Computed values

- wurtzite ZnO [P63mc], (10-10) surface, 8.4 Å film: DFT (PBEsol) IP 5.86 eV; vs measured: ionisation energy 8 eV ((10-10) face)
- ZrSSe [No. 156], sheet, thickness of 3 layers: rev-vdW-DF2 (remark: doubtful) IP 5.90 eV